- CsPbI3 (Pm-3m): PBEsol mean atomic volume 48.5 Å³/atom; vs lab value: CsPbI3 (Pnma): volume = 47.46 Å³/atom (295 K, diffraction)
- Li2ScTaCo4 (R-3m): MACE-MPA-0 (machine-learned potential) mean atomic volume 13.0 Å³/atom
- zinc-blende BeSe (F-43m): RPBE mean atomic volume 17.9 Å³/atom
- Co3Pd (P-3m1): PET-OMat-S (machine-learned potential) mean atomic volume 12.2 Å³/atom
- Ag10Cu2Sn3Sb (Pm), +0.8% uniaxial strain parallel to [010]: PBEsol mean atomic volume 17.6 Å³/atom
- Ge3Si (P63mc): PBE mean atomic volume 22.8 Å³/atom
- Y3Ni13B2 (P6/mmm): PBEsol mean atomic volume 12.3 Å³/atom
- TaCl2Br2 (Cm), at 3 GPa: vdW-DF2 mean atomic volume 25.8 Å³/atom
- Y2SiGeO7 (Cm): PBEsol mean atomic volume 13.5 Å³/atom
- GaAlN2 (P3m1), biaxially strained by -3% in the (0001) plane: PBE mean atomic volume 10.7 Å³/atom
- cubic hafnium dioxide, at 12 GPa: SevenNet-0 (machine-learned potential) mean atomic volume 10.4 Å³/atom; vs lab value: HfO2 (Fm-3m) at ambient pressure: volume = 11.15 Å³/atom (diffraction)
- theta-aluminium oxide, +1% uniaxial strain parallel to [001]: PET-OMAD-S (machine-learned potential) mean atomic volume 9.5 Å³/atom; vs lab value: unstrained Al2O3 (C2/m): volume = 9.37 Å³/atom (diffraction)
- Fe2PtNi (Cmmm), biaxially strained by -1.5% in the (010) plane: MACE-MPA-0 (machine-learned potential) mean atomic volume 12.8 Å³/atom
- Pt4Bi7Sb (R3): PBE mean atomic volume 26.1 Å³/atom
- antiperovskite Cr3GaN, biaxially strained by -3.6% in the (001) plane: PBE mean atomic volume 10.6 Å³/atom
- cadmium tin nitride (R3m): MACE-MPA-0 (machine-learned potential) mean atomic volume 16.3 Å³/atom
- MnZrO3 (R-3), +1.6% uniaxial strain parallel to [1-100]: PET-OMat-S (machine-learned potential) mean atomic volume 12.7 Å³/atom
- BaTiSb2 (I4/mmm): PBE mean atomic volume 31.3 Å³/atom
- MoCoNi2 (Pmmm): SevenNet-0 (machine-learned potential) (remark: not the ground state) mean atomic volume 12.0 Å³/atom
- SrBi2 (Cmcm): PET-OMat-S (machine-learned potential) mean atomic volume 34.6 Å³/atom
- In3Al3N2Sb4 (P3m1): PET-MAD-S 1.6 (machine-learned potential) mean atomic volume 25.0 Å³/atom
- Mn2HgCd (Fm-3m), -1.2% uniaxial strain along [111]: PBE mean atomic volume 17.7 Å³/atom
- CdZnAsCl (R3m), at 1 GPa: PBEsol mean atomic volume 24.6 Å³/atom
- SnSi4C5 (P3m1), biaxially strained by +0.8% in the (0001) plane: GFN1-xTB (tight binding) mean atomic volume 11.8 Å³/atom